Simulation summary

r2SCAN meta-GGA run on cubic ThSc3As4 (Pm-3m), neutral scandium vacancy defect (VSc), 32-site supercell, all Δμ = 0 relative to the elemental phases finished: formation energy E_f = 3.9 eV
rSCAN run on tetragonal TiCrN2 (P4/mmm), neutral chromium vacancy defect (VCr), 32-site supercell, all Δμ = 0 relative to the elemental phases (remark: doubtful: it includes the strain energy of another functional's geometry) finished: formation energy E_f = 0.9 eV
DFT (PBEsol) run on tetragonal BaMnAu2 (P4/mmm) finished: total magnetic moment per atom = 1.1 Bohr magnetons per atom
DFT (PBEsol) run on Zn (zinc metal), (10-10) surface slab, approx. thickness 12 Å, Ag instead of the outermost Zn finished: average DOS within approximately ±0.2 eV of the Fermi level = 0.341 states/eV per atom
PBE+D3(BJ) run on orthorhombic SrAl2S4 (strontium thioaluminate) (Cccm) (remark: doubtful: it includes the strain energy of another functional's geometry) finished: formation energy per atom = -1.6 eV/atom
MACE-MPA-0 (machine-learned potential) run on monoclinic ScInN2 (C2/m) finished: G_Hill = 104.6 GPa, Young's modulus E in the Hill approximation = 260.9 GPa, Hill-averaged Poisson ratio = 0.247, speed of sound (longitudinal, polycrystalline) = 6.982 km/s, isotropic aggregate VS = 4.047 km/s, θD^el = 580.8 K
DFT-LDA run on CrSi2 (P6422), (0001) surface, 6.3 Å film finished: theoretical Eg = 0.0 eV [measured: bulk CrSi2 (P6222): band gap 0.3 eV (approximate)]
DFT (PBE) run on hexagonal NaSrP (P-62m), (10-10) face, 20.0 Å thick finished: specific surface energy = 0.7 J/m2
DFT (PBEsol) run on C54 titanium digermanide (Fddd), (0 0 1) face, 4.4 Å thick finished: nearest-neighbor distance averaged over all atoms = 2.582 Å, extent of the slab's atomic coordinates along the surface normal = 2.360 Å, separation of the closest pair of atoms = 2.580 Å
SevenNet-l3i5 (machine-learned potential) run on B2 LiHg, neutral hydrogen at an interstitial site (H_i), supercell of 32 atoms, under mercury-rich conditions finished: formation energy E_f = 0.3 eV
r2SCAN meta-GGA run on ullmannite (nickel antimonide sulfide), (0 0 1) face, 11.7 Å thick finished: theoretical Eg = 0.0 eV [measured: bulk NiSbS (P213): band gap 0 eV (metallic, no gap)]
DFT-LDA run on orthorhombic Ta2WMo2 (Fmmm) finished: average DOS within approximately ±0.2 eV of the Fermi level = 0.541 states/eV per atom
rVV10 run on rhombohedral GeSb2Se4 (R3m), neutral germanium vacancy defect (VGe), 28-site supercell, all Δμ = 0 relative to the elemental phases finished: formation energy E_f = 1.6 eV
PBE+D3(BJ) run on Na2BrCl (P4/mmm) finished: orientationally averaged electronic relative permittivity εr,∞ = 2.728, long-wavelength refractive index n∞ averaged over polarisation directions = 1.652, refractive index difference ne − no = -0.003
PBE+D3(BJ) run on hexagonal PtO2 (platinic oxide) (P63mc), nanosheet, layer count 2 finished: theoretical minimum direct band gap = 2.030 eV
rev-vdW-DF2 run on rhombohedral SnBi2Se2Te2 (R3m), nanosheet, 1L (remark: doubtful) finished: CBM depth below vacuum = 4.4 eV
DFT (PBE) run on ilmenite zinc tin trioxide finished: B0 = 142 GPa
r2SCAN meta-GGA run on PbNbO3 (Pm-3m) finished: Hill-averaged Poisson ratio = 0.400, speed of sound (longitudinal, polycrystalline) = 5.383 km/s, isotropic aggregate VS = 2.195 km/s, θD^el = 311.7 K
DFT (PBE) run on monoclinic MnFe2CoNi2 (P2/m), (0 0 1) face, 12.2 Å thick finished: average DOS within approximately ±0.2 eV of the Fermi level = 0.671 states/eV per atom, spin polarisation in the vicinity of the Fermi level = -37.43 %, largest atomic spin magnetic moment = 3.222 μB
RPBE run on Ba2HfZrO6 (P4/mmm), P substituting for O (next to 2 Zr), 1 in 18 (remark: doubtful: it includes the strain energy of another functional's geometry) finished: ΔE_sub = 7.2 eV
DFT (PBEsol) run on WC-type molybdenum mononitride (P-6m2), (11-20) face, 4.3 Å thick finished: specific surface energy = 2.4 J/m2
PET-OMAD-S (machine-learned potential) run on WN (P63mc), (10-10) surface, 5.0 Å film finished: specific surface energy = 1.3 J/m2
TPSS run on cubic PtHg4 (Im-3m), neutral mercury vacancy defect (VHg), 25-atom host supercell finished: average DOS within approximately ±0.4 eV of the Fermi level = 0.266 states/eV per atom
DFT (PBEsol) run on PdNiBi2 (P-3m1) finished: average volume per atom = 21 Å³ per atom
rev-vdW-DF2 run on BiSb3SeTe5 (R3m), N substituting for Se, 1 in 4 (remark: doubtful: it includes the strain energy of another functional's geometry) finished: ΔE_sub = 2.7 eV
DFT-LDA run on monoclinic Ge5Si2C5 (Pm), neutral antisite carbon on the silicon sublattice (CSi) (3-fold site), 24-site supercell, all Δμ = 0 relative to the elemental phases (remark: doubtful: it includes the strain energy of another functional's geometry) finished: formation energy E_f = 3.9 eV
r2SCAN+D3(BJ) run on Cd3SeS2 (Imm2), (100) surface, 6.3 Å film finished: VBM depth below vacuum = 6.0 eV
DFT (PBEsol) run on B3 aluminum monophosphide finished: B0 = 87 GPa [measured: bulk modulus 95 GPa]
DFT-LDA run on boron subarsenide (B6As), selenium incorporated on the arsenic sublattice (SeAs), 1 of 4 replaced (remark: doubtful) finished: net spin magnetization integrated over the cell = 0.203 μB, largest atomic spin magnetic moment = 0.081 μB
DFT (PBEsol) run on GaN (gallium mononitride), (10-10) face, 11.0 Å thick finished: specific surface energy = 1.8 J/m2
DFT (PBEsol) run on monoclinic Sr2HfZrN4 (C2/m) finished: average volume per atom = 14 Å³ per atom
r2SCAN meta-GGA run on tetragonal TiNbO4 (I-4m2) finished: average DOS within approximately ±0.2 eV of the Fermi level = 0.418 states/eV per atom, spin polarisation in the vicinity of the Fermi level = 78.76 %, largest atomic spin magnetic moment = 0.400 μB